r²SCAN+D4 gives HfAsTe (Immm, No. 71) an energy of formation of -0.9 eV/atom.

r2SCAN gives B2 ScPt (Pm-3m, No. 221) an energy of formation of -1.3 eV/atom. In the lab, ScPt (Pm-3m) shows a formation enthalpy of -209.6 kJ/mol, or -1.086 eV/atom.

r2SCAN gives ordered AgTe0.25Se0.25S1.5 (Cm, No. 8) an energy of formation of 0.0 eV/atom.

HSE06 predicts that CdGeSiO5 (C2/c, No. 15) has an energy of formation of -1.9 eV/atom.

HSE06 gives KLiO (P4/nmm, No. 129) an energy of formation of -1.4 eV/atom.

r2SCAN gives RbBS8 (C2, No. 5) an energy of formation of -0.4 eV/atom.

r2SCAN gives Ac2CdO4 (P2_1/c, No. 14) an energy of formation of -2.9 eV/atom.

r2SCAN gives CsTaF6 (R-3, No. 148) an energy of formation of -3.5 eV/atom.